DFT results

[PBE+D3(BJ)] CrO3 in Ama2, No. 40, -1.5% strain applied along the [001] axis (remark: without LO-TO splitting): ω_max(Γ) = 1049 cm^-1
[PBEsol] In3AlP4 in P-43m, No. 215, +2% strain applied along the [110] axis (remark: without LO-TO splitting): ω_max(Γ) = 394 cm^-1
[PBEsol] Sc2AlN3 in I4/mmm: elastic stiffness constant C44 = 183.0 GPa, Poisson's ratio from the Hill-averaged bulk and shear moduli = 0.195, longitudinal acoustic velocity (polycrystalline average) = 10.18 km s⁻¹, transverse sound velocity v_t of the polycrystalline aggregate = 6.266 km s⁻¹, θ_D from elastic constants = 943.6 K
[PBEsol] NiSi in F-43m, No. 216, at a pressure of 12 GPa: density of states within about 0.2 eV of the Fermi energy = 0.436 states/eV per atom, mean Fermi speed = 9.051 10⁵ m/s
[PBE] Sr2SiCO6 in R32, No. 155, +3% (0001) biaxial strain: lowest ω_opt(Γ) (< 0 if imaginary) = 92.24 cm^-1
[PBEsol] AlZr2C MAX phase in P6_3/mmc, No. 194: atomic volume = 17.0 Å3/atom
[PET-OMat-S (machine-learned potential)] pyrophanite (TiMnO3), +2.25% shear, axes [1-100] and [11-20]: E_strained − E_unstrained = 1.275 meV per atom, shear stress component = 1.594 GPa
[GFN1-xTB (tight binding)] SnSi2Ge3 in Imm2, +2.4% biaxial strain in the (001) plane, other dimensions held: E_strained − E_unstrained = 13.61 meV per atom, average in-plane stress (σ_xx + σ_yy)/2 (tensile > 0) = 3.492 GPa
[MACE-MPA-0 (machine-learned potential)] Sc2PCl3 in P4/mmm, No. 123: Hill-averaged shear modulus G_H = 32.66 GPa, isotropic Young's modulus in the Voigt–Reuss–Hill (VRH) scheme = 81.69 GPa, elastic stiffness constant C11 = 124.5 GPa, elastic stiffness constant C12 = 29.08 GPa, elastic stiffness constant C13 = 5.20 GPa, elastic stiffness constant C33 = 163.9 GPa
[r2SCAN+SOC] Zr3HfO8 in P4/mmm, at 6 GPa: atomic volume = 10.7 Å3/atom
[PET-OMat-S (machine-learned potential)] In3NPAs in P3m1, No. 156: elastic stiffness constant C44 = 24.98 GPa
[PBEsol] cubic Laves phase BiAu2: formation enthalpy = -0.07 eV/atom
[PBE] Ti7C2N5 in C2/m, No. 12, C2/m atomic arrangement with 52% mixed pairs: formation enthalpy = -1.58 eV/atom
[LDA] Ba2TiSi2O8 in P4bm: unit cell dimension a = 8.466 angstrom, lattice parameter c = 5.107 angstrom, D_calc = 4.597 g/cc, avg. NN distance r_NN = 1.779 angstrom, minimum first-shell distance around Si = 1.588 angstrom, longest Si bond length in the first coordination shell = 1.656 angstrom [measured: a = 8.642, c = 5.63 Å (diffraction), density = 4.45 g/cm³ (fresnoite, single crystal, calculated from X-ray cell, X-ray density)]
[r2SCAN+D4] rock-salt TmAs in Fm-3m, No. 225: atomic volume = 24.0 Å3/atom [measured: volume = 23.28 Å³/atom (diffraction)]
[r2SCAN] NiCuSe2 in P3m1, No. 156, ε_biax = +2% in the (0001) plane, all other strains zero: avg. NN distance r_NN = 2.354 angstrom, minimum first-shell distance around Ni = 2.321 angstrom, longest Ni bond length in the first coordination shell = 2.673 angstrom